Simulation summary

Ni2PaDyB8 (space group Pmc21, #26)
functional: r²SCAN
highest vibration at Γ, without the longitudinal shift: 906 cm⁻¹
lowest optical vibration: 78 cm⁻¹
root-mean-square frequency of the vibrations: 490 cm⁻¹

Nd7Ba2P6 (space group R-3m, #166)
functional: r2SCAN+rVV10
highest vibration at Γ, without the longitudinal shift: 298 cm⁻¹
lowest optical vibration: 20 cm⁻¹
frequency of Ba in step with its own copies: 37 cm⁻¹

Zn2YPr2Ca (space group P4/mmm, #123)
functional: r²SCAN
highest vibration at Γ, without the longitudinal shift: 142 cm⁻¹
lowest optical vibration: 51 cm⁻¹
frequency of Ca in step with its own copies: 95 cm⁻¹

ScTlS2 (space group P63/mmc, #194)
functional: r2SCAN+rVV10
highest vibration at Γ, without the longitudinal shift: 373 cm⁻¹
frequency of the strongest infrared line: 225 cm⁻¹
share of the strongest infrared line in the strength of all: 69 %
strength of the strongest infrared line: 1903 km/mol per formula unit
strength per volume of all the infrared lines: 30.22 km/mol per Å³

α-quartz SiO2 (space group P3221, #154)
functional: r²SCAN
highest vibration at Γ, without the longitudinal shift: 1164 cm⁻¹
share of the strongest infrared line between 770 and 1250 cm⁻¹ in the strength of all: 47 %
strength of the strongest infrared line between 770 and 1250 cm⁻¹: 1152 km/mol per formula unit
strength per volume of all the infrared lines between 770 and 1250 cm⁻¹: 51.05 km/mol per Å³
strongest infrared line between 770 and 1250 cm⁻¹: 1072 cm⁻¹
experiment: highest zone-centre phonon = 1157 cm⁻¹ (1.5 K, infrared reflectivity fit)

Rb2Mo2O7 (space group P-3m1)
functional: r²SCAN
highest vibration at Γ, without the longitudinal shift: 972 cm⁻¹

BiAl2InSb2 (space group P-4m2, #115)
functional: r2SCAN+rVV10
highest vibration at Γ, without the longitudinal shift: 324 cm⁻¹
frequency of the strongest infrared line: 298 cm⁻¹
share of the strongest infrared line in the strength of all: 43 %
strength of the strongest infrared line: 478 km/mol per formula unit
strength per volume of all the infrared lines: 5.76 km/mol per Å³